The neutral point defect $\mathrm{V_{Ge}}$ (site 2 of 3) in SnGeTe$_{2}$ in C2 (36-atom cell) was studied in r2SCAN, where its calculated maximum gap around the Fermi energy equals 0.489 eV and its calculated electronic gap between occupied and empty levels equals 0.000 eV.
Y$_{5}$ScN$_{6}$ (yttrium scandium nitride) in C2/m was studied in DD-RSH-CAM, where its calculated maximum gap around the Fermi energy equals 1.128 eV and its calculated electronic gap between occupied and empty levels equals 1.128 eV.
Within HSE06, the point defect $\mathrm{Se_{Si}}$ in reidite (ZrSiO$_{4}$) in I4$_{1}$/a (1 in 4) is found to have a calculated maximum gap around the Fermi energy of 4.280 eV and a calculated electronic gap between occupied and empty levels of 4.280 eV. In the lab, undoped ZrSiO4 (body-centred tetragonal, I41/amd) shows a band gap of 6.5 eV (approximate).
Within r2SCAN+D3(BJ), the point defect $\mathrm{Ta_{Ti}}$ in Ti$_{2}$Si$_{3}$C$_{5}$ in I-4m2 (1 in 10) (remark: doubtful) is found to have a calculated maximum gap around the Fermi energy of 0.505 eV.
The point defect $\mathrm{Ga_{Tl}}$ (site 1 of 2) in FrTlCl$_{3}$ (francium thallium chloride) in R-3 (1 in 6) was studied in DSH, where its calculated maximum gap around the Fermi energy equals 2.597 eV and its calculated electronic gap between occupied and empty levels equals 2.597 eV.
Au substituting for Mn in H2MnP2O7 in C2/c (1 in 4) was studied in HISS, where its calculated maximum gap around the Fermi energy equals 4.754 eV, its calculated electronic gap between occupied and empty levels equals 0.291 eV, its M$_{tot}$ per cell equals 14 Bohr magnetons and its maximum site-projected spin moment equals 4.450 Bohr magnetons.
Within PBEsol+D3, the neutral point defect $\mathrm{Al_{i}}$ in AlBrI$_{2}$ in Cm (36-atom cell) is found to have a calculated maximum gap around the Fermi energy of 1.305 eV and a calculated electronic gap between occupied and empty levels of 0.117 eV.
ZnCdTe2 in P3m1 was studied in WC, where its calculated maximum gap around the Fermi energy equals 0.607 eV and its calculated electronic gap between occupied and empty levels equals 0.607 eV.
NiC$_{2}$N$_{2}$S$_{2}$ in C2/m was studied in HSE06, where its calculated maximum gap around the Fermi energy equals 2.769 eV, its calculated electronic gap between occupied and empty levels equals 2.769 eV and its maximum site-projected spin moment equals 1.567 Bohr magnetons. Experimentally, NiC2N2S2 (C2/m) has a band gap of 2.5 eV (powder, diffuse reflectance) and an ordered moment of 1.75 μB (for Ni, at 1.5 K, by neutron diffraction, on a powder).
Within HSE06, AgInSnTe$_{4}$ (silver indium tin telluride) in I-4 is found to have a calculated maximum gap around the Fermi energy of 1.376 eV and a calculated electronic gap between occupied and empty levels of 1.376 eV.
Within HSE06, the point defect $\mathrm{Se_{Si}}$ in 2H-SiC (1 in 18) is found to have a calculated maximum gap around the Fermi energy of 1.236 eV and a calculated electronic gap between occupied and empty levels of 0.518 eV. When undoped SiC (2H, P63mc) is measured, the band gap is 3.2 eV.
Ca2SnO4 in Pbam was studied in LDA, where its calculated maximum gap around the Fermi energy equals 2.712 eV and its calculated electronic gap between occupied and empty levels equals 2.712 eV. Experiment gives it a band gap of 5.05 eV.
The neutral point defect $\mathrm{V_{Te}}$ (site 1 of 3) in Cd$_{6}$STe$_{5}$ in C222 (24-atom cell) was studied in B1WC, where its calculated maximum gap around the Fermi energy equals 1.833 eV and its calculated electronic gap between occupied and empty levels equals 1.833 eV.
Within GW (G₀W₀@r2SCAN), the point defect $\mathrm{S_{Br}}$ (3-fold site) in Cs$_{3}$Li$_{2}$Br$_{5}$ (cesium lithium bromide) in Cm (1 in 15) (remark: doubtful) is found to have a calculated maximum gap around the Fermi energy of 3.080 eV.
Within HSE12, the point defect $\mathrm{Cu_{Zn}}$ in Be$_{3}$ZnSe$_{4}$ (beryllium zinc selenide) in P-43m (1 in 8) (remark: doubtful: the k-mesh, or the interpolation on it, may be too coarse) is found to have a calculated maximum gap around the Fermi energy of 2.746 eV.
Within HSE06, LiH$_{3}$Se$_{2}$O$_{6}$ in Pc is found to have a calculated maximum gap around the Fermi energy of 6.000 eV and a calculated electronic gap between occupied and empty levels of 6.000 eV. In the lab, LiH3Se2O6 (Pc) shows an optical gap of 4.9 eV (single crystal, 298 K, approximate value, optical absorption edge).
Ga substituting for Al (site 2 of 2) in Zn3Al2Sn3N8 in P-4 (1 in 4) was studied in HSE06, where its calculated maximum gap around the Fermi energy equals 1.686 eV and its calculated electronic gap between occupied and empty levels equals 1.686 eV.
Within HSE06, the point defect $\mathrm{La_{Y}}$ in YScIn$_{2}$N$_{4}$ (yttrium scandium indium nitride) in P2$_{1}$/m (1 in 4) is found to have a calculated maximum gap around the Fermi energy of 2.010 eV and a calculated electronic gap between occupied and empty levels of 2.010 eV.
Within WC, In$_{3}$Ga$_{3}$AlP$_{7}$ (indium gallium aluminum phosphide) in R3m is found to have a calculated maximum gap around the Fermi energy of 0.832 eV and a calculated electronic gap between occupied and empty levels of 0.832 eV.
Within PBEsol, a neutral Se vacancy (next to 3 In and 3 Sb) in a sheet of InSbSe3 (20-atom cell) is found to have a calculated maximum gap around the Fermi energy of 0.456 eV and a calculated electronic gap between occupied and empty levels of 0.456 eV.
Within M08-SO, the point defect $\mathrm{As_{N}}$ in Ba$_{3}$ZnN$_{2}$O in P4/mmm (1 in 8) is found to have a calculated maximum gap around the Fermi energy of 3.418 eV and a calculated electronic gap between occupied and empty levels of 3.418 eV.
The point defect $\mathrm{S_{O}}$ (site 1 of 5) in Ba$_{2}$TiSnO$_{6}$ (barium titanium tin oxide) in Pmm2 (1 in 24) was studied in LC-ωPBE, where its calculated maximum gap around the Fermi energy equals 8.152 eV and its calculated electronic gap between occupied and empty levels equals 8.152 eV.
Within r2SCAN+D3(BJ), the neutral point defect $\mathrm{V_{C}}$ (4-fold site) in ZrSiC$_{2}$ in P3m1 (36-atom cell) (remark: doubtful) is found to have a calculated maximum gap around the Fermi energy of 0.619 eV.
1T-SnSe$_{2}$ was studied in HSE06, where its calculated maximum gap around the Fermi energy equals 1.306 eV and its calculated electronic gap between occupied and empty levels equals 1.306 eV. In the lab, it shows a band gap of 1.02 eV.